Computed values

| Compound | Space group | Theory | Volume [Å³ per atom] | expt. |
|---|---|---|---|---|
| TlAlSi2S6 | P1 | r2SCAN+rVV10 | 22.4 | - |
| TlLuSI2 | Pnma | PBE | 35.7 | - |
| Sn8Si17O32S18 | R-3m | r2SCAN+rVV10 | 17.7 | - |
| CaMgAg2 | Fm-3m | PBE | 22.2 | - |
| pyroxene NaMnGe2O6 | - | PBEsol | 11.6 | - |
| VRuP | Pmmn | PBEsol | 12.8 | - |
| KFeO2 | P41212 | r2SCAN+U | 16.2 | KFeO2 (Pbca): volume = 15.55 Å³/atom (diffraction) |
| FeNiAs2 | Pmn21 | r2SCAN | 14.1 | - |
| Rb2AgFeF6 | Fm-3m | HSE06 | 16.8 | - |
| CdFe2SiO6 | P-1 | PBE | 12.8 | - |
| Li2PuO3 | Cmmm | r2SCAN | 12.4 | - |
| NaZnSb | P63/mmc | HSEsol | 25.5 | NaZnSb (P4/nmm): volume = 24.61 Å³/atom (diffraction) |
| CaFe2Ni3 | P6/mmm | r2SCAN | 14.2 | - |
| AlMoO4 | Cmmm | r2SCAN+U | 10.0 | - |
| PbAu2F8 | I4/m | HSE06 | 18.3 | - |
| CsInO2 | C2/c | r2SCAN | 24.7 | - |
| LuO(OH) | Pmn21 | HSE06 | 10.3 | - |
| Be2GaAlO5 | C2 | r2SCAN | 8.3 | - |
| K2PdF6 | P-3m1 | r2SCAN+rVV10 | 14.0 | volume = 14.68 Å³/atom (diffraction) |
| Mn2GeO6 | Cmmm | r2SCAN+U | 9.3 | - |
| TlNbO3 | R-3 | r2SCAN | 17.6 | - |
| Mn2NiIr | Pmmm | r2SCAN | 12.8 | - |
| Te6ICl2 | Cm | r2SCAN+rVV10 | 33.6 | - |
| BeSiN2 | P-4m2 | PBE | 8.4 | BeSiN2 (Pna21): volume = 8.36 Å³/atom (diffraction) |